DFT results

Ta3CrTe8, sheet
functional: DFT-r2SCAN
remark: not the ground state
magnetization M: 0.22 Bohr magnetons per atom

FeCu [P4/mmm], (110) face, t_film = 7.0 Å
functional: RPBE
magnetization M: 1.37 Bohr magnetons per atom

SbVSe4 [P2/m], sheet, 2-layer
functional: PBE+D3(BJ)
magnetization M: 0.06 Bohr magnetons per atom

CrF3 [R-3c], (10-10) surface, 4.3 Å film
functional: DFT-r2SCAN
magnetization M: 0.75 Bohr magnetons per atom

VFeCoAl [F-43m]
functional: DFT-PBE
magnetization M: 0.23 Bohr magnetons per atom

TiNbO4 [I-4m2]
functional: DFT (LDA)
magnetization M: 0.00 Bohr magnetons per atom

TaVSn2S8, sheet
functional: WC
magnetization M: 0.11 Bohr magnetons per atom

half-Heusler MnNiAs, (110) face, t_film = 10.0 Å
functional: DFT-PBE
magnetization M: 1.33 Bohr magnetons per atom

CoNiAl2, (110) film, about 10 Å thick, with Cu for the outermost Al
functional: DFT-r2SCAN
magnetization M: 0.29 Bohr magnetons per atom

CoNiCu [P3m1], (11-20) face, t_film = 6.2 Å
functional: DFT-PBEsol
magnetization M: 0.80 Bohr magnetons per atom

VOClBr [Imm2], sheet, 1L nanosheet
functional: vdW-DF-C09
magnetization M: 0.25 Bohr magnetons per atom

CoPd [P-6m2]
functional: DFT-PBE
magnetization M: 1.11 Bohr magnetons per atom
observed: CoPd (alloy, Fm-3m): saturation moment per atom 1.165 μB (magnetic induction)

FeVO3 [R3c]
functional: r²SCAN+rVV10
magnetization M: 1.16 Bohr magnetons per atom
observed: FeVO3 (phase not stated): saturation moment per atom 0.03 μB (4.2 K, at 11 kG, weak net moment, vibrating coil magnetometer)

CoNiZr2O6 [R3]
functional: DFT-PBEsol
magnetization M: 0.50 Bohr magnetons per atom

MnAu2 [I4/mmm], (001) face, t_film = 12.9 Å
functional: DFT-PBEsol
magnetization M: 1.38 Bohr magnetons per atom

Fe2CoPd [P4/mmm], (110) face, t_film = 7.8 Å
functional: DFT-PBE
magnetization M: 2.00 Bohr magnetons per atom

MnPd4Zn [P21/m], (010) face, t_film = 4.1 Å
functional: DFT-PBE
remark: not the ground state
magnetization M: 0.81 Bohr magnetons per atom

Be3Mn [Pm-3m]
functional: DFT-r2SCAN
magnetization M: 0.31 Bohr magnetons per atom

GeNiSi, (110) film, around 8 angstroms thick, outermost silicon swapped out for vanadium
functional: DFT-PBEsol
magnetization M: 0.28 Bohr magnetons per atom

HfVTe4 [P2/m]
functional: LDA (VWN)
magnetization M: 0.20 Bohr magnetons per atom

Fe2PtPd [Pmmm], (110) face, t_film = 8.7 Å
functional: DFT-PBEsol
magnetization M: 1.67 Bohr magnetons per atom

BiCrO3 [R32]
functional: DFT-PBEsol
magnetization M: 0.60 Bohr magnetons per atom
observed: BiCrO3 (C2/c): saturation moment per atom 0.01 μB (in a saturating field, approximate weak net moment of antiferromagnet, below 120 K)

B20 MnSi, (001) face, t_film = 8.9 Å
functional: WC
magnetization M: 0.76 Bohr magnetons per atom

MnS [Fm-3m], (001) surface, 9.9 Å film
functional: DFT-PBEsol
remark: not the ground state
magnetization M: 2.13 Bohr magnetons per atom